Calculated properties

Au2Sn [I4/mmm] / PBEsol / energy of formation -0.12 eV per atom
FeAuI4 [I-4, tetragonal] / rev-vdW-DF2 (remark: not the ground state; doubtful: it includes the strain energy of another functional's geometry) / energy of formation -0.34 eV per atom
AlAgCd2Te4 [I-42m, tetragonal] / PBEsol / energy of formation -0.34 eV per atom
InYSSe [R3m, rhombohedral] / RPA@r2SCAN (remark: doubtful: it includes the strain energy of another functional's geometry) / energy of formation -1.59 eV per atom
AlSe [R3m, rhombohedral] / r2SCAN (remark: doubtful: it includes the strain energy of another functional's geometry) / energy of formation -0.84 eV per atom
cubic TaKO3, started as P4mm / RPA@r2SCAN (remark: doubtful: it includes the strain energy of another functional's geometry) / energy of formation -2.88 eV per atom [measured: formation enthalpy = -1408 kJ/mol, or -2.919 eV/atom (perovskite, powder, calorimetry)]
MgCoO2 [P4/mmm] / PBEsol (remark: not the ground state) / energy of formation -1.65 eV per atom
CdMg5O6 [Amm2, orthorhombic] / r2SCAN / energy of formation -2.63 eV per atom
TaNbAsP [Pmm2] / PBEsol / energy of formation -0.87 eV per atom
ZrV2C [Cmcm] / mBEEF (remark: doubtful: it includes the strain energy of another functional's geometry) / energy of formation -0.33 eV per atom
Lu6TeS12 [R-3] / r2SCAN+SOC (remark: doubtful: it includes the strain energy of another functional's geometry) / energy of formation -1.75 eV per atom
TiHf2S3Se3 [P3m1, trigonal] / LDA (remark: doubtful: it includes the strain energy of another functional's geometry) / energy of formation -1.39 eV per atom